Computed values

Within PBEsol, LiC(010) surface [Immm] (9.6 Å thick film) is found to have a computed smallest direct gap of 2.927 eV. As measured, bulk HfSe2 (1T, P-3m1) has a smallest direct gap of 2.02 eV (reflectivity). A sheet of HfSe2 [P63/mmc] (2-layer) was studied in PBE+D3(BJ), where its computed smallest direct gap equals 1.042 eV. Within PBEsol, the (010) surface of AlBN2 [Pmc21] (5.0 Å film) is found to have a computed smallest direct gap of 2.671 eV. Within HSE06@PBE, a sheet of CdBiO2Cl [P21/m] (2-layer) is found to have a computed smallest direct gap of 4.102 eV. Experimentally, bulk SiP (Cmc21) has a band gap of 1.71 eV. A sheet of o-SiP (2-layer) was studied in HSE06@PBE, where its computed smallest direct gap equals 2.167 eV. InGaAlAs3(11-20) surface [P3m1] (4.1 Å thick film) was studied in HSEsol, where its computed smallest direct gap equals 2.498 eV. norsethite BaMgC2O6 [R-3m] was studied in PBEsol, where its computed smallest direct gap equals 4.111 eV. Within HSE06, Pb4SSe3(110) surface [P4/mmm] (9.1 Å thick film) is found to have a computed smallest direct gap of 1.262 eV.